Simulation summary

With PW91, we obtain for barium monosilicide (Cmcm) a V/N of 32 Å^3/atom. Experiment gives BaSi (Cmcm) a volume of 30.97 Å³/atom (diffraction).
With DFT-PBEsol, we obtain for BaSrTiHfO₆ (I-4) (biaxial ε_∥ = +2%, (110) plane) a V/N of 13 Å^3/atom.
With DFT-PBEsol, we obtain for Ti₂NbCAs₂ (P3m1) a V/N of 15 Å^3/atom.
With vdW-DF-C09, we obtain for Fe₅Si₃ (P6₃/mcm) a V/N of 11 Å^3/atom. Measurements on Fe5Si3 (P63/mcm) find a volume of 11.58 Å³/atom (diffraction).
With DFT-PBEsol, we obtain for Ti₄C₃ (R3m) a V/N of 11 Å^3/atom.
With PBE+D3, we obtain for chalcopyrite AgGaSe2 (I-42d) a V/N of 25 Å^3/atom. When AgGaSe2 (I-42d) is measured, the volume is 24.42 Å³/atom (diffraction).
Calculations on HfTi₂VO₈ (P2) (biaxial ε_∥ = +1.6%, (010) plane) with MACE-MPA-0 (machine-learned potential) yield a V/N of 11 Å^3/atom.
Calculations on B20 CoSi (P213) with DFT-PBEsol yield a V/N of 11 Å^3/atom.
With DFT (LDA), we obtain for MgLiSn (F-43m) (+2% [111] uniaxial strain) a V/N of 21 Å^3/atom.
With SevenNet-0 (machine-learned potential), we obtain for Sr2ZrSnO6 (P4mm) a V/N of 14 Å^3/atom.
With MACE-MPA-0 (machine-learned potential), we obtain for TiZrMo₄N₆ (P3m1) a V/N of 10 Å^3/atom.
With DFT-PBE, we obtain for Sc2AlIn3N6 (P1) (-0.75% biaxial strain in the (010) plane) a V/N of 14 Å^3/atom.